Computed values

formula & space group & case & functional & remark & result & experimental value \\
\hline
LuTaO4 & Cmc21 & +1% uniaxial strain along [001] & r2SCAN & - & volume 13.1 Å^3/atom & unstrained LuTaO4 (P2/c): volume = 11.92 Å³/atom (diffraction) \\
rhombohedral Sr$_3$V$_2$O$_8$ & R$\bar{3}$m, rhombohedral & uniaxial [1$\bar{1}$00] strain of +1.5% & r2SCAN & - & length of lattice vector a 5.676 Å; length of lattice vector c 20.10 Å; mass density 4.420 g/cc; mean nearest-neighbour (NN) spacing 1.888 Å; shortest O–neighbor distance in the first coordination shell 1.697 Å; distance from O to its farthest first-shell neighbor 1.724 Å & unstrained Sr3V2O8 (trigonal R-3m): a = 5.622, c = 20.115 Å (300 K, powder XRD) \\
MnCo5P & P4/mmm & - & WC & - & net magnetization 0.29 Bohr magnetons per atom & - \\
Mg2SnZnO4 & P2/m & at 8 GPa & HSE06 & - & calculated band gap 0.94 eV & - \\
Ba2LaTaO6 & P21/c & - & MACE-MPA-0 (machine-learned potential) & - & volume 16.6 Å^3/atom & - \\
Y6AsP4Bi & C2/m & - & LDA (VWN) & - & N(E) within ~0.4 eV of E$_F$ 0.159 states/eV per atom & - \\
tetragonal YCr$_2$Ge$_2$ & I4/mmm, tetragonal & - & PET-OMat-S (machine-learned potential) & - & heat of formation -0.34 eV/atom & - \\
monoclinic Mn$_3$Co$_2$ & C2/c, monoclinic & - & HSE06 & - & calculated band gap 0.00 eV & - \\
monoclinic Sc$_3$Au$_2$Zn$_2$Ge$_2$ & Cm, monoclinic & - & r2SCAN & - & elastic Debye temperature θ$_D$ 301.2 K & - \\
orthorhombic HfPtGe & Pnma, orthorhombic & (010) biaxial strain, ε = +0.5% & HSE06 & - & strain energy per atom 0.787 meV atom⁻¹; mean biaxial stress (tension positive) 1.498 GPa & - \\
Cu2CdSiSe2Te2 & C2 & -3% uniaxial strain along [001], other dimensions held & HSE06 & - & calculated E$_g$ (direct) 1.484 eV; strain energy per atom 6.268 meV atom⁻¹; applied uniaxial stress (σ > 0 for tension) -2.563 GPa & - \\
monoclinic C$_{12}$H$_9$NOS$_2$ & P2$_1$/c, monoclinic & pressurized to 1 GPa & HSE06+D3 & - & calculated E$_g$ (direct) 3.536 eV; hole effective mass (harmonic mean over directions) 1.693 m0 & - \\
Zr4SnC2Se & P-6m2 & -2.25% biaxial strain in the (0001) plane & r2SCAN & - & length of lattice vector a 3.352 Å; length of lattice vector c 13.82 Å; mass density 7.239 g/cc; mean nearest-neighbour (NN) spacing 2.462 Å; shortest Zr–neighbor distance in the first coordination shell 2.301 Å; distance from Zr to its farthest first-shell neighbor 2.310 Å & - \\
tetragonal ScCu$_2$O$_4$ & I4$_1$/a, tetragonal & - & r2SCAN & - & volume 9.9 Å^3/atom & - \\
tetragonal TaCo$_4$Ga$_3$ & I4/mmm, tetragonal & - & WC & - & net magnetization 0.28 Bohr magnetons per atom & - \\
hexagonal SiP$_2$O$_7$ & P6$_3$/m, hexagonal & +2% biaxial (0001) strain at constant perpendicular cell length & PBEsol & doubtful & hole effective mass (harmonic mean over directions) 1.816 m0 & - \\
CsCl-type IrGa & Pm-3m & - & PBEsol & - & total energy with respect to the Pnma structure -117.0 meV atom⁻¹ & - \\
monoclinic Ni$_4$Co$_2$AuIn$_3$ & Pm, monoclinic & (001) biaxial strain, ε = +1.5% & SevenNet-l3i5 (machine-learned potential) & - & volume 16.0 Å^3/atom & - \\
cubic Mn$_3$Ir & Pm$\bar{3}$m, cubic & - & PBEsol+DMFT & - & largest persistent d-electron local moment in the paramagnet 3.744 μ_B; highest instantaneous on-site magnetic moment of the d electrons 3.875 μ_B & - \\
SiBi4Te7 & P-3m1 & -1.5% biaxial strain in the (0001) plane & r²SCAN+rVV10 & - & strain energy per atom 3.511 meV atom⁻¹; mean biaxial stress (tension positive) -1.139 GPa & - \\
CuHg2AlTe4 & Pmn21 & -2% uniaxial strain along [100] & PET-OMAD-S+D3(BJ) (machine-learned potential) & - & strain energy per atom 1.615 meV atom⁻¹; applied uniaxial stress (σ > 0 for tension) -0.898 GPa & - \\
Sr4Hg3Ga & Pmm2 & - & PBEsol & - & elastic Debye temperature θ$_D$ 125.1 K & - \\
Ge3SiC4 & P-6m2 & -2% uniaxial strain along [11-20] & r²SCAN+rVV10 & - & length of lattice vector a 3.184 Å; length of lattice vector c 13.78 Å; mass density 4.093 g/cc; mean nearest-neighbour (NN) spacing 1.822 Å; shortest Si–neighbor distance in the first coordination shell 1.820 Å; distance from Si to its farthest first-shell neighbor 1.838 Å & - \\
tetragonal Mn$_2$Al & I4/mmm, tetragonal & (110) biaxial strain, ε = +1% & r2SCAN & - & length of lattice vector a 2.780 Å; length of lattice vector c 8.889 Å; mass density 6.617 g/cc; mean nearest-neighbour (NN) spacing 2.393 Å; shortest Al–neighbor distance in the first coordination shell 2.510 Å; distance from Al to its farthest first-shell neighbor 2.864 Å & - \\
trigonal SrMn$_2$F$_6$ & P$\bar{3}$1m, trigonal & - & PBEsol & doubtful & calculated band gap 1.91 eV & - \\
hexagonal PbZnSSe & P6$_3$mc, hexagonal & - & HSE06 & - & heat of formation -0.58 eV/atom & - \\
tetragonal Zr$_3$Pd$_4$Sb$_2$As$_2$ & I$\bar{4}$2m, tetragonal & - & AM05 & doubtful: it includes the strain energy of another functional's geometry & heat of formation -0.68 eV/atom & - \\
monoclinic Ba$_2$GeF$_8$ & C2/m, monoclinic & - & GW (G₀W₀@PBEsol) & - & calculated E$_g$ (direct) 9.121 eV & - \\
δ-WC & - & uniaxial [1$\bar{1}$00] strain of -2.4% & HSE06 & - & volume 10.1 Å^3/atom & unstrained WC (P-6m2): volume = 10.32 Å³/atom (diffraction) \\
Mo$_2$GaC MAX phase & P6$_3$/mmc, hexagonal & applied [1$\bar{1}$00]–[11$\bar{2}$0] shear of +2.25% & r2SCAN & - & mean nearest-neighbour (NN) spacing 2.265 Å; shortest Mo–neighbor distance in the first coordination shell 2.105 Å; distance from Mo to its farthest first-shell neighbor 2.128 Å & - \\
cubic RhCu$_7$ & Fm$\bar{3}$m, cubic & - & PET-OMat-S (machine-learned potential) & - & G$_H$ 52.94 GPa; modulus of elasticity (Hill average) 142.6 GPa; elastic constant C$_{11}$ 189.3 GPa; elastic constant C$_{12}$ 137.5 GPa; elastic constant C$_{44}$ 85.09 GPa; Poisson's ratio (Voigt–Reuss–Hill average) 0.346 & - \\
trigonal Sn$_3$Ge$_2$Si & P3m1, trigonal & (0001) biaxial strain, ε = -1.5% & r2SCAN & - & ε$_{zz}$ (z normal to the (0001) plane) 0.788 % & - \\